Simulation summary

hybrid DFT (HSE06) gives B4YZr [P6/mmm] (SL with (m, n) = (1, 1)) a calculated band-gap energy of 0.00 eV.
DFT (r2SCAN) gives half-Heusler BiErPd (remark: without LO-TO splitting) a highest optical phonon frequency at Γ of 134 1/cm.
DFT (PBEsol) gives NaAg2InCl6 [R3] an electron band mass of 0.37 m0.
DFT (r2SCAN) gives RuTiVW [F-43m] a V/N of 14.5 Å3/atom.
DFT (PBEsol) predicts that Ba2Br2CN2 [C2/m] (biaxially strained by -1% in the (001) plane) (remark: without LO-TO splitting) has a highest optical phonon frequency at Γ of 1989 1/cm.
SG4 gives GeSi2Ti2V [Cmmm] a density of states within about 0.2 eV of the Fermi energy of 0.601 states/eV per atom.
HSEsol gives Rh2Zn [Fd-3m] an incompressibility of 203 GPa.
DFT (PBEsol) predicts that HI2Rb [I4/mcm] (remark: doubtful) has an electron band mass of 0.29 m0.
DFT (PBEsol) gives InTe2Y [R3m] a V/N of 32.4 Å3/atom.
DFT (PBEsol) gives As2HgSn [I-42d] an incompressibility of 55 GPa.
hybrid DFT (HSE06) gives AlZn3 [R-3m] (-3% biaxial strain in the (0001) plane) (remark: doubtful: it relaxed to a cell whose proportions differ from the given one's by over 8%) a density of states within about 0.2 eV of the Fermi energy of 0.248 states/eV per atom, an average electron speed at the Fermi level of 14.92 10⁵ m/s, an energy difference ΔE with respect to the unstrained lattice of 5.608 meV atom⁻¹ and an average of the two in-plane principal stresses (tension taken as positive) of -2.552 GPa.
DFT (PBEsol) predicts that LaYMo2N6 [Pm] (+2.4% uniaxial strain along [001]) has an energy difference ΔE with respect to the unstrained lattice of 2.940 meV atom⁻¹ and an axial stress under uniaxial loading (tensile positive) of 2.487 GPa.
DFT (PBEsol) gives Mg3S4Se2Sn3 [P3m1] a ρ of 4.621 g/cm^3, a mean nearest-neighbour distance of 2.742 Å, a lattice parameter a of 3.876 Å, a unit-cell edge length c of 19.76 Å and an average nearest-neighbor distance at the 6-coordinate Mg site of 2.671 Å.
PET-OMat-S (machine-learned potential) gives Ti2AuNiAl2 [P-6m2] a softest optical mode frequency at q = 0 (negative if unstable) of 66.28 1/cm.
DFT (r2SCAN) predicts that Au2Ga2SeTe3 [C2] has a maximum phonon frequency at Γ (simulation cell) of 215.4 1/cm.
As measured, unstrained BeO (wurtzite, P63mc) has a band gap of 10.6 eV. WC gives wurtzite beryllium oxide [P63mc] (biaxially strained by -2% in the (10-10) plane) a calculated band-gap energy of 7.64 eV.
r2SCAN+rVV10 predicts that Pb2BiNbO6 [R3] (on the lattice of Sn2BiNbO6) (remark: without LO-TO splitting) has a highest optical phonon frequency at Γ of 724 1/cm.
PET-OMAD-S (machine-learned potential) gives LiMg2 [C2/c] a ΔHf of -0.04 eV atom⁻¹.
As measured, Cu2MgSe4Si (Pmn21) has a volume of 21.98 Å³/atom (293 K, diffraction). DFT (PBEsol) predicts that wurtz-stannite Cu2MgSe4Si has a V/N of 21.6 Å3/atom.
PET-OMat-S (machine-learned potential) predicts that Hf4Sn2TiZr [I4/mmm] has an incompressibility of 104 GPa.
DFT (r2SCAN) gives BaO3Pd [P63/mmc] an electron band mass of 1.06 m0.
DFT (PBEsol) gives Rb3InP2 [Ibam] (remark: doubtful) a static dielectric constant κ of 13.5.
HISS predicts that CaF6NaY [P3] has a calculated lowest direct bandgap of 11.11 eV, a polycrystalline shear modulus in the Voigt-Reuss-Hill approximation of 48.73 GPa, a VRH-averaged elastic modulus E of 123.2 GPa, a C11 of 144.8 GPa, a C12 of 52.37 GPa and a C13 of 56.64 GPa.
DFT (PBEsol) gives GeIKO6 [P312] a calculated lowest direct bandgap of 2.801 eV.
DFT (r2SCAN) gives ordered GaP0.4As0.6 [C2] an electron band mass of 0.08 m0.
optB88-vdW predicts that Sb3Sc4Se [Pm-3m] has a density of states within about 0.2 eV of the Fermi energy of 0.330 states/eV per atom.
DFT (r2SCAN) gives AgCuSnZr [F-43m] a ΔHf of -0.04 eV atom⁻¹.
r2SCAN+rVV10 gives Sb4SeTe5 [R-3m] (remark: doubtful: the gap is so narrow that the bands may be inverted) an electron band mass of 0.10 m0.
DFT (r2SCAN) gives C5Si3TaTi [P3m1] a calculated band-gap energy of 0.00 eV.
DFT (PBEsol) predicts that BBa2IN2 [R-3m] has a polycrystalline shear modulus in the Voigt-Reuss-Hill approximation of 10.43 GPa, a VRH-averaged elastic modulus E of 28.82 GPa, a C11 of 65.30 GPa, a C12 of 34.99 GPa and a C13 of 27.69 GPa.
HSE06+BSE gives AlCOSc [P63mc] (+1.6% [1-100] uniaxial strain) a lowest direct exciton binding energy of 0.308 eV and a refractive index at λ = 589 nm from the Bethe–Salpeter equation of 3.022.
v2-sregTM predicts that AlIr2SrTa [I-4m2] (lattice fixed to that of SrHfIr2Al) has a density of states within about 0.2 eV of the Fermi energy of 0.685 states/eV per atom.